Calculated properties

At the r²SCAN+U level, Tl2Ti2O5 [C2/c] shows a mean atomic volume of 15 Å³ per atom.
According to r2SCAN, Mn2Sr2O5 [Pbam] has a mean atomic volume of 12 Å³ per atom. Experimentally, it has a volume of 12.58 Å³/atom (diffraction).
According to HSE06+D3, La2CsI4Br [I4/mcm] has a mean atomic volume of 36 Å³ per atom.
According to r²SCAN+U, SnCoF6 [R-3] has a mean atomic volume of 13 Å³ per atom. Experimentally, it has a volume of 13.65 Å³/atom (diffraction).
According to r2SCAN, Cd3Ca2Sr4 [I4/mcm] has a mean atomic volume of 39 Å³ per atom.
At the PBE level, Mn2LuGe2 [I4/mmm] shows a mean atomic volume of 16 Å³ per atom.
According to r²SCAN+U, RhMnF6 [P-1] has a mean atomic volume of 12 Å³ per atom.
At the r2SCAN level, BeTlCl4 [P-3] shows a mean atomic volume of 24 Å³ per atom.
At the r2SCAN level, SnGaGd6 [Fm-3m] shows a mean atomic volume of 28 Å³ per atom.
According to PBE, A15 V3Au [Pm-3n] has a mean atomic volume of 14 Å³ per atom. Measurements on V3Au (Pm-3m) find a volume of 15.57 Å³/atom (diffraction).
According to r²SCAN+U+rVV10, MnBF6 [P21] has a mean atomic volume of 11 Å³ per atom.
According to r²SCAN+U+rVV10, FeAgRb2Cl6 [R-3m] has a mean atomic volume of 26 Å³ per atom.
According to r2SCAN, Cu2SiTe3 [C2221] has a mean atomic volume of 26 Å³ per atom.
According to r2SCAN, Ni2MgO4 [Imma] has a mean atomic volume of 10 Å³ per atom.
At the r2SCAN level, La3Au3Bi4 [I-43d] shows a mean atomic volume of 28 Å³ per atom.
At the r2SCAN level, CuLi3O2 [Ibam] shows a mean atomic volume of 9 Å³ per atom.
According to r²SCAN+rVV10, KNi2O4 [Pmmn] has a mean atomic volume of 12 Å³ per atom.
At the PBE level, Ni3Co2La [P6/mmm] shows a mean atomic volume of 14 Å³ per atom.
According to r²SCAN+rVV10, Y7Ir5Te8 [Amm2] has a mean atomic volume of 26 Å³ per atom.
According to PBE, Re2Hf [P63/mmc] has a mean atomic volume of 17 Å³ per atom.
At the PBE level, Y2CaTe2S2 [R-3m] shows a mean atomic volume of 29 Å³ per atom.
At the rev-vdW-DF2 level, ordered RbI0.25Br0.75 [Pm-3m] shows a mean atomic volume of 43 Å³ per atom.
According to r²SCAN+U, NiLa3O6 [C2/m] has a mean atomic volume of 16 Å³ per atom.
According to PBE, Ga3Pt7 [Pmc21] has a mean atomic volume of 15 Å³ per atom.